Calculated properties

Sr2NF [Fd-3m]
functional: r2SCAN
number of electrons in occupied 2p states per N atom: 4.9
occupied N 2p band center relative to the valence band maximum: -0.35 eV
number of electrons in occupied 2p states per F atom: 5.8
occupied F 2p band center relative to the valence band maximum: -6.10 eV

intermetallic MgAg6Zn3 [P21/m]
functional: r2SCAN
(ρλ)_max (worst transport axis): 12.0 ×10⁻¹⁶ Ω m²

Cs3RbNp2Se6 [C2/m], 237Np Mössbauer spectrum
functional: r2SCAN+rVV10
Np IS vs. NpAl2: 1 mm/s

C7H8CuIN2O [P-1]
functional: r2SCAN+rVV10
me* (DOS): 5.8 m₀
conduction-band effective DOS at 300 K: 3.5e+20 cm⁻³
spacing of the two lowest CBs: 0.34 eV
effective mass (holes): 21 m₀
m*_DOS,h: 13 m₀
effective density of states in the valence band at 300 K: 1.2e+21 cm⁻³

Co3RhTe8 (cobalt rhodium telluride) [C2/m]
functional: r2SCAN+rVV10
incompressibility: 55 GPa

Ca2Pd3P3 (calcium palladium phosphide) [Immm]
functional: r2SCAN
optical dielectric constant (real part, 633 nm): 0.49
ε2 at 633 nm: 12

Li2W2O7 [P-1]
functional: GW (G₀W₀@r2SCAN)
calculated band gap Eg: 6.0 eV
measured: band gap = 4.03 eV (powder, UV-Vis diffuse reflectance)

VMoRh3 [C2/c]
functional: r2SCAN
optical dielectric constant (real part, 633 nm): -5.5
ε2 at 633 nm: 51

intermetallic MgIn6Bi [C2/m]
functional: r2SCAN
electronic density of states at the Fermi level N(EF): 0.38 per eV per atom

K2NaZnB5O10 [C2/c]
functional: r2SCAN
conduction-band effective mass: 0.58 m₀

CaRhB (calcium rhodium boride) [P4/nmm]
functional: r2SCAN+rVV10
absorptive part of the interband relative permittivity at 3 eV: 5.5
absorptive part of the interband relative permittivity at 5 eV: 5.5

V3P [I-4]
functional: r2SCAN
number of electrons in occupied 3d states per V atom: 4.0
DOS-weighted average of E − EF over occupied V 3d states: -1.84 eV
number of electrons in occupied 3p states per P atom: 3.8
DOS-weighted average of E − EF over occupied P 3p states: -5.09 eV

intermetallic ZrNiRhIn [F-43m]
functional: r2SCAN
Zr 4d PDOS at EF (states/eV/Zr atom): 0.36
Ni 3d PDOS at EF (states/eV/Ni atom): 0.41
Rh 4d PDOS at EF (states/eV/Rh atom): 0.43
In 5s PDOS at EF (states/eV/In atom): 0.014
In 5p PDOS at EF (states/eV/In atom): 0.19

CrAmS3 (chromium americium sulfide) [Pnma]
functional: r2SCAN
dNN(Cr–S): 2.36 angstrom
dNN(Am–S): 2.92 angstrom

Bi2MgTiO6 (bismuth magnesium titanium oxide) [P21/c]
functional: r2SCAN
number of electrons in occupied 2p states per O atom: 5.1
occupied O 2p band center relative to the valence band maximum: -2.84 eV

CaP2S6 [C2/c]
functional: r2SCAN shifted to the HSE06 gap
photon energy at which the direct absorption coefficient reaches 1 μm⁻¹: 3.28 eV
calculated absorption edge offset above Eg: 0.17 eV
photon energy at which the direct absorption coefficient reaches 10 μm⁻¹: 3.72 eV
linear absorption coefficient (direct transitions, 589 nm): 0.00 per μm
photovoltaic efficiency limit of a 0.5 μm film from direct optical transitions: 2.5 %

intermetallic Ce3Pt3In2Sn [Amm2]
functional: r2SCAN
(ρλ)_max (worst transport axis): 37.2 ×10⁻¹⁶ Ω m²

intermetallic Cs3RbMg2Pb2 [Pm]
functional: r2SCAN shifted to the HSE06 gap
refractive index n for 589 nm light polarised at 53° to the c axis: 2.60
b-axis refractive index at 589 nm: 2.57
refractive index for 589 nm light polarised at an angle of 37° to the a-axis: 2.15

Y2Ni4ZnAs3 [P-4m2]
functional: r2SCAN
free-carrier plasma energy without interband screening: 4.15 eV
minimum unscreened ħω_p over polarizations: 3.68 eV
lowest volume plasmon energy Ep: 17.18 eV
fraction of incident sunlight absorbed by an opaque specimen: 47 %
luminous transmittance T_lum for a 10 nm thin film: 34 %
spectral width of the hyperbolic regime: 0.00 eV

C10H18CuN2O8 [P21/c]
functional: r2SCAN+rVV10
enthalpy of formation: -0.5 eV/atom

Ca2AgGa6Sn [P-4m2]
functional: r2SCAN
NN Ga–Ga separation: 2.44 angstrom
dNN(Ag–Ga): 2.72 angstrom
dNN(Ga–Sn): 2.72 angstrom
dNN(Ca–Ga): 3.30 angstrom

intermetallic Mg2Pd6Au [P42/mnm]
functional: r2SCAN
absorption cross section per unit volume of a small sphere in water from 400 to 700 nm: 18 μm²/μm³
absorption cross section per unit volume of a small sphere in water from 700 to 1350 nm: 4.7 μm²/μm³

Tl3CmS3 [P21/m]
functional: r2SCAN+rVV10 shifted to the HSE06 gap
n∞: 2.78
ion-clamped dielectric constant: 7.75
index of refraction n for 589 nm light: 3.19
static electronic birefringence: 0.060
Δn at 589 nm: 0.147
photon energy at which the direct absorption coefficient reaches 1 μm⁻¹: 2.24 eV

24R-SiC
functional: r2SCAN
incompressibility: 228 GPa
measured: SiC (β (cubic), F-43m): bulk modulus = 210 GPa

YAl3N4 (yttrium aluminum nitride) [Cm]
functional: r2SCAN
shear modulus: 64.1 GPa
elastic modulus: 171 GPa
negative ratio of transverse to axial strain: 0.33
density: 3.84 g/cm3
hydrostatic bulk modulus: 168 GPa
AU: 0.48

Ba3LaNp2O9 (barium lanthanum neptunium oxide) [Cm]
functional: r2SCAN
me* (DOS): 17 m₀
conduction-band effective DOS at 300 K: 1.7e+21 cm⁻³
energy of the next same-spin conduction band above the lowest conduction band: 0.00 eV
m*_DOS,h: 19 m₀
effective density of states in the valence band at 300 K: 2.1e+21 cm⁻³
ΔE to next VB (same spin): 0.06 eV

K2NaYBr6 (potassium sodium yttrium bromide) [P21/c]
functional: r2SCAN+rVV10
hole effective mass at 14° from the c axis: 4.8 m₀
hole effective mass along [010]: 9.9 m₀
mh at 14° to the (100) plane normal: 12 m₀

4H-BaRhO3
functional: r2SCAN
incompressibility: 123 GPa

SrInSnBi [Pmmm], 119Sn Mössbauer spectrum
functional: r2SCAN+rVV10
Sn isomer shift relative to CaSnO3 or SnO2: 2.65 mm/s
tin quadrupole splitting Δ: 1.51 mm/s
tin electric field gradient (Vzz): -16.5 ×10²¹ V/m²
ηQ(Sn): 0.82

Mn2Co2IrPtGa2 [P-4m2]
functional: r2SCAN
relative change in magnetic moment per unit volumetric strain, (dM/M)/(dV/V): 0.62
hydrostatic bulk modulus: 189 GPa

Tl3Mn2SnBr9 (thallium manganese tin bromide) [P-3m1]
functional: HSE06
calculated smallest direct gap: 3.42 eV
calculated fundamental gap including spin–orbit effects: 2.85 eV

intermetallic BaPd2Al9 [P6/mmm]
functional: r2SCAN
electronic density of states at the Fermi level N(EF): 0.32 per eV per atom